First-principles data

Compound, Space group, System, experiment, Method, Result
cubic Pd3Zr3Sb4, I-43d, -, -, HSE06+D3, net moment 0.00 μB per atom
monoclinic Hf3Ba2O8, C2/m, -, -, r2SCAN, shear modulus 42 GPa; Young's modulus 113 GPa
orthorhombic Pd8Fe3, Cmmm, (041) facet, -, r2SCAN, surface energy 1.95 J/m²
Ca3Pd4P4, Immm, -, -, r2SCAN, bulk modulus 108 GPa
orthorhombic AlLiK2P2, Ibam, -, -, r2SCAN+rVV10, calculated band gap 2.28 eV
Dy2MgZrO6, P21/c, -, -, r2SCAN, volume 12.2 Å³ per atom
B2 AlRu, -, -, volume = 13.39 Å³/atom (diffraction), r2SCAN, volume 13.3 Å³ per atom
monoclinic ZrHf2O, Cc, "neutral vacant O site (Va_O), O-rich regime", -, r2SCAN, defect formation energy 5.83 eV
tetragonal AlMn6Si, P4/mmm, -, -, r2SCAN, net moment 0.38 μB per atom
CsAu3Ga2, Pnma, (210) surface, -, r2SCAN, surface energy 0.51 J/m²
monoclinic ZnCu2SiSe3S, Cm, (001) facet, -, r2SCAN, surface energy 0.41 J/m²
TiRh, P4/mmm, -, "TiRh (phase not stated): formation enthalpy = -143 kJ/mol (calorimetry at 1400 K, high-temperature mixing calorimetry)", r2SCAN, energy of formation -0.79 eV per atom
trigonal NpSc2O6, P321, -, -, r2SCAN, calculated band gap 2.04 eV
orthorhombic HoCs2F5, Pnma, -, -, r2SCAN+rVV10, shear modulus 17 GPa; Young's modulus 46 GPa
monoclinic NbP2, C2/m, -, -, r2SCAN, bulk modulus 160 GPa
tetragonal AlGaBaSe4, P4/nbm, -, -, r2SCAN+rVV10, density 4.56 g/cm³; energy above competing phases 6 meV/atom; cohesive energy 4.22 eV/atom